Simulation summary

Within PBEsol, CaO₆SrZr₂ [P4/mmm, #123] is found to have an electron effective mass m* of 0.49 m0.
ordered In₀.₅Ga₀.₅P [P4̄m2, #115] (lattice fixed to that of InAlP₂) was studied in LDA, where its electron effective mass m* equals 0.07 m0. In experiments on In0.5Ga0.5P (alloy, F-43m), the electron mass is 0.092 m_e (film, optically detected cyclotron resonance).
Within PBEsol, ordered Hf₀.₇₅Zr₀.₂₅O₂ [P4̄m2, #115] is found to have an electron effective mass m* of 0.92 m0.
GeO₈Si₂Ti [P3m1, #156] (lattice fixed to that of ZrGeSi₂O₈) was studied in r2SCAN, where its electron effective mass m* equals 3.98 m0.
ordered Sc₀.₈Ga₀.₂N [R3̄m, #166] was studied in PBE, where its electron effective mass m* equals 0.32 m0.
AlInO₃ [P6₃/mmc, #194] (+1.5% (0001) biaxial strain, out-of-plane dimension fixed) was studied in PBE, where its electron effective mass m* equals 0.26 m0.
Within PBE, HgSeTe₇Zn₇ [Pm, #6] (+1% strain applied along the [001] axis) is found to have an electron effective mass m* of 0.06 m0.
Within PBEsol, ordered Sc₀.₅Al₀.₅N [P3m1, #156] (lattice fixed to that of InAlN₂) (remark: doubtful) is found to have an electron effective mass m* of 1.43 m0.
Within PBEsol, β-N₄Si₃ is found to have an electron effective mass m* of 0.50 m0. Measurements on N4Si3 (amorphous) find an electron mass of 0.5 m_e (film, approximate value).
Br₆K₂Se [Fm3̄m, #225] (-1% strain applied along the [111] axis) was studied in PBE (remark: doubtful), where its electron effective mass m* equals 0.38 m0.
Within PBE, Ge₂HfO₈Si [Cmmm, #65] (+3.6% strain along [010], no Poisson relaxation) is found to have an electron effective mass m* of 0.32 m0.
O₄ScTa [I4̄m2, #119] was studied in LDA (remark: doubtful), where its electron effective mass m* equals 0.47 m0.
ordered Hf₀.₅Zr₀.₅S₂ [P2/m, #10] was studied in PBE (remark: doubtful), where its electron effective mass m* equals 0.55 m0.
Within PBE, HgMg3S4 [P3m1] is found to have an electron effective mass m* of 0.20 m0.
Within LDA, Zn3HgTe4 [P63mc] is found to have an electron effective mass m* of 0.06 m0.
MgO₂Pb [P4mm, #99] (lattice fixed to that of MgSnO₂) was studied in rev-vdW-DF2, where its electron effective mass m* equals 0.37 m0.
NbO₅Ta [P2/m, #10] (+1% (100) biaxial strain, out-of-plane dimension fixed) was studied in PBEsol (remark: doubtful), where its electron effective mass m* equals 0.65 m0.
Within rev-vdW-DF2, PbMgSe2 [Cm] is found to have an electron effective mass m* of 0.14 m0.
ordered MoS₀.₅Se₁.₅ [P3̄m1, #164] was studied in r2SCAN+rVV10, where its electron effective mass m* equals 0.58 m0.
Within PBE, Al2TaNbN4O2 [P1] (-2% biaxial strain in the (001) plane) (remark: doubtful) is found to have an electron effective mass m* of 3.41 m0.
Within PBE, Hf2GeSiO8 [Imm2] is found to have an electron effective mass m* of 0.40 m0.
Within PBEsol, ordered Hf₀.₅Zr₀.₅O₂ [Pmmn, #59] ((001) in-plane biaxial strain of +1.5%) is found to have an electron effective mass m* of 0.85 m0.
2H-Se₂W [P6₃/mmc, #194] (+3% [11̄00]/[0001] shear strain) was studied in PBE+D3(BJ) (remark: doubtful), where its electron effective mass m* equals 0.45 m0.
Within GFN1-xTB (tight binding), CSi [P3m1, #156] is found to have an electron effective mass m* of 0.60 m0. Measurements on CSi (phase not stated) find an electron mass of 0.6 m_e.
AlAs₂Ga₂P [Imm2, #44] was studied in mBJ, where its electron effective mass m* equals 0.13 m0.
GeO₆Si₂ [C2, #5] (+2.4% strain along [100], no Poisson relaxation) was studied in PBEsol, where its electron effective mass m* equals 0.53 m0.
Within PBE, ordered Cd₀.₇₅Zn₀.₂₅S [P3m1, #156] ((0001) in-plane biaxial strain of -2.4%) is found to have an electron effective mass m* of 0.13 m0.
HfO₈SiTi₂ [C2/m, #12] was studied in PW91 (remark: doubtful), where its electron effective mass m* equals 1.14 m0.
Within PBE, CdSe₃Zn₂ [P3m1, #156] (+0.5% strain applied along the [112̄0] axis) is found to have an electron effective mass m* of 0.08 m0.
ilmenite-type MnO₃Ti was studied in RPBE (remark: doubtful), where its electron effective mass m* equals 2.63 m0.
Within LDA, Ta2O5 [Cmmm] (-0.5% biaxial strain in the (010) plane) (remark: doubtful) is found to have an electron effective mass m* of 0.38 m0.
GeSi2 [P-3m1] (+2% biaxial strain in the (0001) plane, other dimensions held) was studied in LDA, where its electron effective mass m* equals 0.27 m0.